Computed values

Crystal	Space group	System	Method	Remark	Result	measured
cubic CaB$_6$ (calcium boride)	Pm-3m	-	PBEsol	-	E$_f$ -0.39 eV atom⁻¹	formation enthalpy = -28.6 kcal/mol (298 K)
SiC	P-6m2	+1.2% biaxial strain in the (0001) plane	r²SCAN+rVV10	-	lowest optical-branch frequency at the BZ center (negative for an imaginary mode) 63.35 1/cm	-
rhombohedral Bi$_2$RuAlO$_6$	R3	on the lattice of Bi2RuScO6	rSCAN	-	magnetic moment 0.10 μB per atom	-
cubic ordered CdSe$_{0.5}$Te$_{0.5}$	F-43m	-	PBEsol	-	cell volume per atom 31.2 Å^3/atom	-
zinc-blende ZnTe	-	+0.75% biaxial strain in the (001) plane	bond-order (force field)	-	elastic strain energy 0.622 meV per atom; average of the two in-plane principal stresses (tension taken as positive) 0.478 GPa	-
TaW3S6Te2	P3m1	+1.5% uniaxial strain along [1-100], other dimensions held	PBE+D3(BJ)	-	calculated bandgap energy 0.00 eV	-
Al3PAs2	Cmc21	+3% uniaxial strain along [010], other dimensions held	HSE06@PBE	-	calculated bandgap energy 2.25 eV	-
ScBi2RuO6	R3	-	SevenNet-0 (machine-learned potential)	-	incompressibility 88 GPa	-
monoclinic ordered In$_2$S$_{1.5}$Se$_{1.5}$	P2/m	-1.5% biaxial strain in the (001) plane	r²SCAN+D3(BJ)	-	cell volume per atom 23.8 Å^3/atom	-
Hf4Ni7Ge6	Im-3m	+0.8% uniaxial strain along [001]	PBEsol	-	DOS within ~0.4 eV of E$_F$ 0.742 states/eV per atom; elastic strain energy 0.425 meV per atom; σ (uniaxial, tension positive) 1.323 GPa	-
rhombohedral Co$_3$NiAl$_4$	R3	-	PET-OMat-S (machine-learned potential)	without LO-TO splitting	maximum zone-center phonon frequency (no LO-TO splitting) 396 1/cm	-
monoclinic ordered PtGe$_{0.125}$Si$_{0.875}$	Pm	-1.5% biaxial strain in the (010) plane	PET-OMat-S (machine-learned potential)	-	cell volume per atom 15.3 Å^3/atom	-
monoclinic Zr$_2$TiN$_3$	C2/m	-2.4% uniaxial strain along [010], other dimensions held	PBE	-	average nearest-neighbour interatomic distance 2.196 Å; minimum first-shell distance around N 2.143 Å; distance from nitrogen to the furthest atom in its first coordination sphere 2.302 Å	-
HfMoCN	Pm	-	PBE	-	DOS within ~0.4 eV of E$_F$ 0.350 states/eV per atom	-
AgZrS2	R3m	-	PBE	-	cell volume per atom 19.6 Å^3/atom	-
tetragonal La$_2$Pd$_3$IrGa$_4$	P4mm	-	PET-MAD-S 1.6 (machine-learned potential)	-	lowest optical-branch frequency at the BZ center (negative for an imaginary mode) 32.77 1/cm	-
trigonal ordered WS$_{0.5}$Se$_{0.5}$Te	P3m1	-3% biaxial strain in the (0001) plane	r²SCAN+D3(BJ)	without LO-TO splitting	maximum zone-center phonon frequency (no LO-TO splitting) 410 1/cm	-
MgHgSe2	R3m	-	PBE	-	cell volume per atom 28.8 Å^3/atom	-
B1 vanadium monocarbide	-	-	PBEsol	without LO-TO splitting	maximum zone-center phonon frequency (no LO-TO splitting) 575 1/cm	-
SnSi5C4Ge2	P3m1	+3% biaxial strain in the (10-10) plane	GFN1-xTB (tight binding)	-	cell volume per atom 15.6 Å^3/atom	-
orthorhombic Nb$_2$O$_5$ (niobia)	Cmmm	-	PBEsol	-	cell volume per atom 13.7 Å^3/atom	Nb2O5 (C2/c): volume = 11.91 Å³/atom (diffraction)
orthorhombic ordered Sn$_{0.5}$Ge$_{0.25}$Si$_{0.25}$	Pmm2	+0.75% biaxial strain in the (100) plane	revPBE+D3(BJ)	-	DOS within ~0.2 eV of E$_F$ 0.054 states/eV per atom	-
LiIn	R-3m	-	optB88-vdW	-	E$_f$ -0.19 eV atom⁻¹	-
tetragonal Sn$_5$ZnO$_6$	P4mm	-	LDA	-	calculated min. direct gap 1.006 eV	-